CsMgCl3 (P63/mmc): theory against experiment

Density
- calculated, r2SCAN+rVV10: 3.19 g/cm³
- calculated, DFT (PBEsol): 3.176 g/cm³
- experiment: 3.07 g/cm³ (hexagonal, CsNiCl3 type, single crystal, directly measured density)

Lattice constant a
- calculated, DFT (PBEsol): 7.189 Å
- calculated, DFT (r2SCAN): 7.288 Å
- experiment: 7.26 Å (single crystal, single-crystal X-ray diffraction)
- experiment: 7.269 Å (hexagonal, CsNiCl3 type, single crystal, X-ray diffraction)

Lattice constant c
- calculated, DFT (PBEsol): 6.142 Å
- calculated, DFT (r2SCAN): 6.162 Å
- experiment: 6.187 Å (hexagonal, CsNiCl3 type, single crystal, X-ray diffraction)
- experiment: 6.18 Å (single crystal, single-crystal X-ray diffraction)